| Formula | Space group | Case | Functional | Remark | Result | experiment |
|---|---|---|---|---|---|---|
| Al₂Ca₃In₄ | C2/m, monoclinic | - | HSE06 | - | density of states within about 0.2 eV of the Fermi energy 0.317 states/eV per atom | - |
| B₂MoV | Amm2, orthorhombic | - | PET-OMat-S (machine-learned potential) | - | ΔH_f -0.69 eV atom⁻¹ | - |
| GeMoTi | Pnma, orthorhombic | - | r2SCAN | - | unit-cell parameter a 6.789 Å; b-axis lattice constant 3.398 Å; length of lattice vector c 8.224 Å; volumetric mass density 7.579 g cm⁻³; average nearest-neighbor distance ⟨d_NN⟩ 2.567 Å; d_min(Ti–first shell) 2.645 Å | - |
| Ag₃PSe₄ | Pmn2₁, orthorhombic | - | r2SCAN | - | V/N 24.3 Å³ per atom | - |
| W2Pb2S5Se3 | P3m1 | at 1.5 GPa | HSE06 | - | density of states within about 0.4 eV of the Fermi energy 0.250 states/eV per atom | - |
| SnTe₂ | P6₃mc, hexagonal | uniaxial [0001] strain of -1.5% | HSE06+D3(BJ) | - | density of states within about 0.2 eV of the Fermi energy 0.212 states/eV per atom | - |
| 2H-S₂W | - | - | PET-OMat-S+D3(BJ) (machine-learned potential) | - | V/N 17.6 Å³ per atom | volume 17.68 Å³/atom (diffraction) |
| C₂CrMo₂ | R-3m, rhombohedral | - | PBEsol | - | V/N 10.7 Å³ per atom | - |
| FeMn₄Ni₄Pt | P4mm, tetragonal | +1.6% biaxial strain parallel to (001) | optB88-vdW | - | net magnetic moment μ 1.92 Bohr magnetons per atom | - |
| Cs2ZnClI3 | Immm | on the lattice of Cs2CdClI3 | HSE06 | - | theoretical band gap 2.82 eV | - |
| demicheleite-(Br) (BiSBr) | Pnma | - | LDA | - | electron effective mass 0.36 m_e | - |
| BiHRbY | R3m, rhombohedral | - | r2SCAN | - | volumetric mass density 4.243 g cm⁻³; average nearest-neighbor distance ⟨d_NN⟩ 2.581 Å; unit-cell parameter a 4.967 Å; length of lattice vector c 21.12 Å; mean first-shell distance at the Y site 2.081 Å | - |
| Ge₄IrNi₄PdSi₂ | I4mm, tetragonal | +2.4% biaxial strain parallel to (100) | r2SCAN+rVV10+SOC | - | theoretical band gap 0.00 eV | - |
| BiGeScTe₂Y₃ | Pm, monoclinic | - | PBEsol | - | V/N 27.0 Å³ per atom | - |
| MgCdHg4S6 | Cm | -1.6% uniaxial strain along [100] | HSE06 | - | V/N 25.3 Å³ per atom | - |
| Ruddlesden-Popper O₄SnSr₂ | I4/mmm, tetragonal | external pressure of 6 GPa | MVS | - | theoretical band gap 4.51 eV | O4SnSr2 (Cmce) at ambient pressure: optical gap 4.6 eV (roughly, at an unstated temperature, by optical absorption) |
| Hf2N2Se | P-3m1 | - | HSE06 | - | ΔH_f -1.86 eV atom⁻¹ | - |
| Ga₄Ti₃ | Immm, orthorhombic | - | SevenNet-l3i5 (machine-learned potential) | - | V/N 16.4 Å³ per atom | - |
| Os₂PuSn₂ | I4/mmm, tetragonal | - | mBEEF | - | net magnetic moment μ 1.09 Bohr magnetons per atom | - |
| Al₃B₂In₂P₇ | R3m, rhombohedral | - | PBEsol | - | theoretical band gap 0.18 eV | - |
| AuCu3-type Pd₃Y | - | - | SCAN | - | density of states within about 0.2 eV of the Fermi energy 0.483 states/eV per atom; mean magnitude of the group velocity on the Fermi surface 4.635 10⁵ m/s | - |
| Ag₂PdY₃ | P4/mmm, tetragonal | - | MACE-MPA-0 (machine-learned potential) | - | Hill shear modulus 29.72 GPa; Hill-averaged Young's modulus 77.77 GPa; C11 104.5 GPa; C12 48.79 GPa; C13 49.38 GPa; C33 104.2 GPa | - |
| Ga₂Ir₃V | P4/mmm, tetragonal | external pressure of 5 GPa | r2SCAN+SOC | - | density of states within about 0.2 eV of the Fermi energy 0.446 states/eV per atom | - |
| cubic perovskite BaNbO₃ | - | +2% biaxial strain parallel to (110) | r2SCAN | - | V/N 14.1 Å³ per atom | unstrained BaNbO3 (Pm-3m): volume 13.18 Å³/atom (diffraction) |
| AgNbO₄Zn | I-4, tetragonal | +1.5% biaxial strain parallel to (001) | DSH | - | theoretical lowest direct band-gap energy E_dir 6.024 eV | - |
| AlIn₅P₅Sb | Pmm2, orthorhombic | uniaxial [100] strain of +2% | r2SCAN | - | theoretical band gap 0.57 eV | - |
| Hf₃O₈V | R-3m, rhombohedral | - | PBEsol | - | V/N 10.1 Å³ per atom | - |
| CaMgTi2O6 | Pmn21 | - | mBJ | doubtful | electron effective mass 1.41 m_e | - |
| AlN₄ScY₂ | Pmmm, orthorhombic | - | PET-MAD-S 1.6 (machine-learned potential) | - | lowest zone-center optical phonon frequency (negative if imaginary) -311.2 cm⁻¹ | - |
| CoNi₃Sn₂ | P-3m1, trigonal | -1.2% biaxial strain parallel to (0001) | r2SCAN | - | unit-cell parameter a 4.171 Å; length of lattice vector c 5.270 Å; volumetric mass density 9.880 g cm⁻³; average nearest-neighbor distance ⟨d_NN⟩ 2.491 Å; d_min(Sn–first shell) 2.419 Å; maximum first-shell Sn–neighbour separation r_max 2.799 Å | - |
| C₁₆Co₃CrNO₁₄ | P2₁/m, monoclinic | external pressure of 4 GPa | rVV10 | - | theoretical band gap 1.46 eV | - |
| Pt₂Sn₃ | P6₃/mmc, hexagonal | - | r2SCAN | - | V/N 21.6 Å³ per atom | volume 21.08 Å³/atom (diffraction) |